Computed values

[GGA-PBEsol] Mg3BeS2Te2 (R3m): mean electron mass = 0.24 electron masses
[r²SCAN+rVV10] K3F2Br (Immm), ε_[100] = +4.5%, uniaxial: volume = 25 Å³ per atom
[revTPSS] RhAcH6 (R-3m): volume = 10 Å³ per atom
[PET-OMat-S (machine-learned potential)] AgPdY2 (Amm2): lowest optical phonon at the zone centre (negative if imaginary) = 86.69 cm⁻¹
[r²SCAN+SOC] ZnSiAsSb (Cc) (remark: doubtful: it includes the strain energy of another functional's geometry): energy of formation = -0.1 eV per atom
[LDA+SOC] Li3NbS3Te (R3m), +1% biaxial strain in the (0001) plane: theoretical smallest direct gap = 2.231 eV
[r²SCAN] Ga5NAs4 (R3m): volume = 20 Å³ per atom
[TM] AgH3NBr (P2_1/m): volume = 13 Å³ per atom [lab value: volume 13.75 Å³/atom (100 K, diffraction)]
[GGA-PBEsol] CoTa2 (I4/mcm): volume = 15 Å³ per atom [lab value: volume 15.49 Å³/atom (diffraction)]
[r²SCAN+rVV10] MoW4Nb (P3m1) (remark: doubtful): density of states within about 0.2 eV of the Fermi level = 0.345 states/eV per atom
[r²SCAN-L] Au5Y (P4/mmm): volume = 20 Å³ per atom
[AM05] Pb2TlCsCl6 (R3): energy of formation = -1.3 eV per atom
[r²SCAN] hexagonal GeO2, +1.6% strain along the [1-100] axis, no transverse cell relaxation: lowest optical phonon at the zone centre (negative if imaginary) = 117.1 cm⁻¹, mean electronic relative permittivity = 2.924, long-wavelength refractive index (mean over directions) = 1.710 [lab value: unstrained GeO2 (P42/mnm): electronic permittivity 4.1 (in the basal plane); unstrained GeO2 (quartz, P3121): refractive index 1.735]
[GGA-PBEsol] BiIn2Sb (P-4m2): transverse speed of sound in a polycrystal = 1.618 km/s, elastic Debye temperature = 162.7 K
[r²SCAN] Cu3W (P6_3/mmc), constrained to the WIr3 lattice: resistivity at 300 K = 81 μΩ cm
[GGA-PBEsol] MgBa2Sb2 (Cmc2_1) (remark: without LO-TO splitting): top optical phonon = 234 cm⁻¹